Calculated properties

Fe7Cr6 in R-3m, +2% biaxial strain in the (0001) plane, other dimensions held; PBEsol (remark: doubtful); magnetic moment per atom 0.27 μB/atom
Fe₂Mn₃Pt₂Ni in Pmm2, under biaxial strain of +3% in the (001) plane, other dimensions fixed; PBEsol; magnetic moment per atom 1.78 μB/atom
HfVSnS₆ in P3m1, ferromagnetic order; mTASK; magnetic moment per atom 0.11 μB/atom
FeCuBi₂O₆ in R3; HSE06 (remark: not the ground state; doubtful); magnetic moment per atom 0.30 μB/atom
CuFeO₂ (copper(I) ferrite) in P6₃/mmc, ↑↑↓↓; HSE06; magnetic moment per atom 0.00 μB/atom [experiment: CuFeO2 (delafossite, rhombohedral, R-3m): saturation moment per atom 1.25 μB (powder, in a saturating field, 8 K, pulsed-field magnetization)]
MnPbSb₂O₈ in Cmmm; r²SCAN; magnetic moment per atom 0.29 μB/atom
FeCo3Si2 in C2/m, at 7.5 GPa; PBEsol; magnetic moment per atom 0.65 μB/atom
Ti₂PdAg in Fm-3m; r²SCAN; magnetic moment per atom 0.61 μB/atom
OsSe₂Br₁₂ in C2/m; optB88-vdW; magnetic moment per atom 0.13 μB/atom
NiNb₂O₆ (nickel(II) niobate) in Cmmm; HSE06 (remark: not the ground state); magnetic moment per atom 0.22 μB/atom
Co₄Cu₅Ni in P2/m, +0.8% uniaxial strain parallel to [100]; r²SCAN; magnetic moment per atom 0.79 μB/atom
VW₃Se₇Te in P3m1; r2SCAN+rVV10; magnetic moment per atom 0.08 μB/atom
V2OF5 in C2; BEEF-vdW; magnetic moment per atom 0.38 μB/atom
U₂Pt₂Sn in P4/mbm, +1.5% shear, axes [100] and [001]; PBEsol; magnetic moment per atom 0.73 μB/atom
Fe₂Co₃Cu₃ in P-4m2, +2% strain along [110], no Poisson relaxation; PBEsol; magnetic moment per atom 1.27 μB/atom
TiIn₂AlO₆ in R3, under biaxial strain of +2% in the (0001) plane, other dimensions fixed; LAK; magnetic moment per atom 0.09 μB/atom